Compound  Symmetry  System  Functional  Remark  Result  observed
Hf1 Rh3  Pm-3m  (001) biaxial strain, ε$_{∥}$ = -3.6%, ε$_{⊥}$ = 0  DFT (PBE)  -  electronic DOS in a window of about ±0.2 eV centered on the Fermi energy 0.781 states/eV per atom; average Fermi velocity 4.783 10⁵ m/s  -
B1 CaS  -  +1.6% equibiaxial strain in (111)  GW (G₀W₀@PBE)  -  calculated E$_{g}$^dir 4.975 eV  unstrained CaS (Fm-3m): smallest direct gap 5.3 eV
AlCu  P4/nmm  -  DFT (PBEsol)  -  calculated density 5.669 g cm⁻³; mean nearest-neighbour distance 2.511 Å; unit cell dimension a 3.196 Å; c-axis lattice parameter 5.191 Å; average Al-site bond length (14 nearest neighbors) 2.789 Å  AlCu (η, C2/m): density 5.31 g/cm³
wurtzite AgI  -  -  GFN1-xTB (tight binding)  -  mean atomic volume 36.0 A^3/atom  volume 34.03 Å³/atom (diffraction)
HfTaCN  P3m1  -  SevenNet-l3i5 (machine-learned potential)  -  mean atomic volume 11.6 A^3/atom  -
GaBP2  P3m1  -  DFT (PBE)  -  lowest q = 0 optical phonon frequency ν$_{opt}$ (minus sign if imaginary) 143.8 cm^-1  -
fluorite-type SrCl$_{2}$  -  -0.5% equibiaxial strain in (110)  DFT (PBEsol)  -  calculated E$_{g}$^dir 5.315 eV  unstrained SrCl2 (Fm-3m): band gap 7.5 eV
2H delafossite AlAuO$_{2}$  -  -  GLLB-SC  -  calculated E$_{g}$^dir 2.797 eV  -
C1 Mo2 Si1  Pmm2  -  MACE-MPA-0 (machine-learned potential)  doubtful: it relaxed to a cell whose proportions differ from the given one's by over 8%  isotropic shear modulus μ (Hill approximation) 58.57 GPa; aggregate Young's modulus Y (VRH) 158.9 GPa; Poisson's ratio (Hill) 0.357; polycrystalline P-wave velocity 6.014 km/s; isotropic aggregate V$_{S}$ 2.837 km/s; Debye temperature (elastic) 401.9 K  -
hexagonal CdS  -  +1.5% equibiaxial strain in (0001)  PET-OMat-S (machine-learned potential)  -  mean atomic volume 26.6 A^3/atom  unstrained CdS (P63mc): volume 25.12 Å³/atom (diffraction)
Mo2 Nb1 W1  Fm-3m  -  PET-OMAD-S (machine-learned potential)  -  isotropic shear modulus μ (Hill approximation) 90.76 GPa; aggregate Young's modulus Y (VRH) 242.2 GPa; elastic modulus C$_{11}$ 406.4 GPa; elastic modulus C$_{12}$ 162.4 GPa; elastic modulus C$_{44}$ 74.33 GPa; Poisson's ratio (Hill) 0.334  -
sphalerite (ZnS)  -  -3% equibiaxial strain in (001)  optB88-vdW  -  m$_{e}$* 0.17 m_e  unstrained ZnS (zincblende, F-43m): electron mass 0.34 m_e (average mass at zone centre)